When rutile (titania) (-1.2% biaxial strain in the (001) plane) is calculated with GFN1-xTB (tight binding), the theoretical smallest direct gap is 1.458 eV. As measured, unstrained TiO2 (rutile, P42/mnm) has a smallest direct gap of 3.2 eV.
We ran LDA on an isolated sheet of GeSe (germanium monoselenide) (+0.5% biaxial strain in its plane) and found that its ionization energy is 4.51 eV.
When CdZnSSe (space group Pmm2) is calculated with GLLB-SC, the hole mass (harmonic mean over directions) is 0.341 m_e.
We ran GGA-PBE on Fe$_{2}$CoPt$_{2}$Ni$_{3}$ (space group Pmm2) and found that its density of states within about 0.2 eV of the Fermi level is 0.633 states/eV per atom, its spin polarisation near the Fermi level is -44.61 % and its largest spin moment on one atom is 2.953 μB.
When Pt$_{2}$Co$_{2}$GeSi$_{3}$ (space group Pm) (+2.4% biaxial strain in the (001) plane) is calculated with PET-MAD-S 1.6 (machine-learned potential), the energy relative to the unstrained cell is 13.18 meV/atom and the mean in-plane stress, positive in tension is 6.128 GPa.
When rhombohedral elemental bismuth (+1.5% biaxial strain in the (0001) plane) is calculated with PET-MAD-S 1.6 (machine-learned potential), the volume is 37.1 Å³/atom. As measured, unstrained Bi (R-3m) has a volume of 35.07 Å³/atom (78 K, diffraction).
We ran revPBE on HfWV$_{2}$S$_{8}$ (space group P2/m) (remark: doubtful: it includes the strain energy of another functional's geometry) and found that its energy of formation is -0.65 eV/atom.
When Sn2HfRuO6 (space group C2/m) is calculated with GGA-PBE, the volume is 13.2 Å³/atom.
When Ga$_{2}$O$_{3}$ (gallia) (space group P-3m1) is calculated with GGA-PBE, the theoretical smallest direct gap is 2.448 eV. Measurements on Ga2O3 (β, C2/m) find a smallest direct gap of 4.9 eV (ARPES).
When a sheet of HgGaSSe is calculated with GGA-PBEsol, the density of states within about 0.2 eV of the Fermi level is 0.446 states/eV per atom and the mean in-plane Young's modulus of the sheet is 32.05 N/m.
When an isolated sheet of SnSe (tin(II) selenide) (+4.8% biaxial strain in its plane) is calculated with GGA-PBE, the energy relative to the unstrained cell is 25.81 meV/atom and the mean in-plane stress, positive in tension is 1.617 N/m.
When ordered GaSb$_{0.75}$As$_{0.25}$ (space group P-43m) is calculated with r²SCAN (remark: doubtful: the gap is so narrow that the bands may be crossed or inverted), the theoretical band gap is 0.12 eV. In experiments on GaSb0.75As0.25 (alloy, F-43m), the band gap is 0.68 eV (polycrystal, 300 K, optical).